compound & space group & case & theory & remark & result & expt. \\
\hline
rhombohedral ordered Mg₀.₇₅Zn₀.₂₅O & #166 & - & HSE06+D3(BJ) & - & computed min. direct gap 5.176 eV & - \\
Fe2STe & - & sheet & MS2 & doubtful & computed energy band gap 0.00 eV & - \\
rutile (TiO₂) & - & - & r²SCAN & - & computed min. direct gap 2.168 eV & smallest direct gap 3.2 eV (rutile) \\
monoclinic B₆N₅P & #8 & biaxial ε_∥ = +0.8%, (001) plane & rev-vdW-DF2 & - & mean atomic volume 10.9 Å³/atom & - \\
cubic CoVSi & #216 & +3% equibiaxial strain in (001), other strain components zero & r²SCAN & - & computed energy band gap 0.70 eV & - \\
PdSn4 & Ccce & - & PET-MAD-S 1.6 (machine-learned potential) & - & mean atomic volume 24.2 Å³/atom & volume 23.55 Å³/atom (diffraction) \\
hexagonal ordered W₀.₂₅Mo₀.₇₅S₂ & #187 & - & PBE+D3(BJ) & - & C13 10.51 GPa; C33 63.18 GPa; C44 20.79 GPa; Hill-averaged Poisson ratio 0.204 & - \\
trigonal Al₅Cu & #164 & uniaxially strained by -4.5% along [0001], zero transverse strain & MACE-MPA-0 (machine-learned potential) & - & frequency of the lowest Γ-point optical mode (negative values denote imaginary frequencies) 21.54 cm⁻¹ & - \\
PbZrO3 & Pm-3m & on the lattice of PbTiO3 & r²SCAN & - & computed energy band gap 2.91 eV & - \\
zircon-type YAsO₄ & #141 & uniaxial strain ∥ [100]: +0.8% & PBE & - & frequency of the lowest Γ-point optical mode (negative values denote imaginary frequencies) 100.4 cm⁻¹; average electronic part of the relative permittivity 3.588; n_avg (long-wavelength limit, mean over directions) 1.894 & - \\
WS2 & - & sheet, +3% biaxial strain in its plane & LDA & - & EA 4.51 eV & - \\
LaYHf2O7 & Imma & - & SevenNet-l3i5 (machine-learned potential) & - & Hill-averaged shear modulus G_H 88.28 GPa; Young's modulus (Voigt–Reuss–Hill average) 225.1 GPa; Hill-averaged Poisson ratio 0.275; longitudinal wave velocity of the polycrystalline aggregate 6.108 km/s; v_t (polycrystal) 3.404 km/s; Debye temperature from elastic wave velocities 470.4 K & - \\